Calculated properties

PET-OMAD-S (machine-learned potential) gives CaCu2Si2 (#139) a mean atomic volume of 15.7 Å³ per atom. As measured, CaCu2Si2 (I4/mmm) has a volume of 16.32 Å³/atom (diffraction). PET-OMAD-S (machine-learned potential) gives zinc-blende aluminum phosphide (#216) (ε_[001] = +2%, uniaxial) a mean atomic volume of 20.6 Å³ per atom.